Calculations on Te replacing S (TeS) in monoclinic AgCNS (on 1 of 8 sublattice sites) with HSE06 yield a computed widest gap near the Fermi level of 3.334 eV and a computed gap between filled and empty levels of 3.334 eV. In experiments on AgCNS (C2/c), the band gap is 3.4 eV (powder, nanostructure, diffuse reflectance).
With r2SCAN+rVV10, we obtain for Si replacing Ga (SiGa) (site 2 of 8) in ordered GaP0.125As0.875 (Cm) (on 1 of 16 sublattice sites) a computed widest gap near the Fermi level of 0.825 eV and a computed gap between filled and empty levels of 0.000 eV.
With r2SCANh, we obtain for Zn replacing Co (ZnCo) in OsCoF6 (R-3) (on 1 of 4 sublattice sites) (remark: doubtful) a computed widest gap near the Fermi level of 1.451 eV, a computed gap between filled and empty levels of 1.451 eV, a net spin moment of the cell of 13 μB and a largest spin moment on one atom of 2.788 μB.
With B3PW91, we obtain for MgZnO2 (Pmma) a computed widest gap near the Fermi level of 4.582 eV and a computed gap between filled and empty levels of 4.582 eV. In experiments on Mg0.5Zn0.5O (alloy), the band gap is 4.5 eV (film).
With rVV10, we obtain for Te substituting for S in SnS (P21/m) (1 in 16) a computed widest gap near the Fermi level of 0.550 eV and a computed gap between filled and empty levels of 0.550 eV. In the lab, undoped SnS (orthorhombic distorted rocksalt) shows a band gap of 1.1 eV.
With SOGGA11-X, we obtain for Si replacing Te (SiTe) in BeTe (beryllium telluride) (F-43m) (on 1 of 27 sublattice sites) a computed widest gap near the Fermi level of 1.875 eV and a largest spin moment on one atom of 0.351 μB. Experiment gives undoped BeTe (zinc blende, F-43m) a band gap of 2.8 eV (300 K, indirect, optical reflection).
With B3LYP, we obtain for Co4B6O13 (I-43m) (remark: not the ground state) a computed widest gap near the Fermi level of 4.429 eV, a computed gap between filled and empty levels of 4.429 eV and a largest spin moment on one atom of 2.594 μB.
With optB86b-vdW, we obtain for Cd substituting for Al in chalcopyrite AgAlSe2 (I-42d) (1 in 10) a computed widest gap near the Fermi level of 1.071 eV and a computed gap between filled and empty levels of 0.000 eV. As measured, undoped AgAlSe2 (I-42d) has a band gap of 2.55 eV.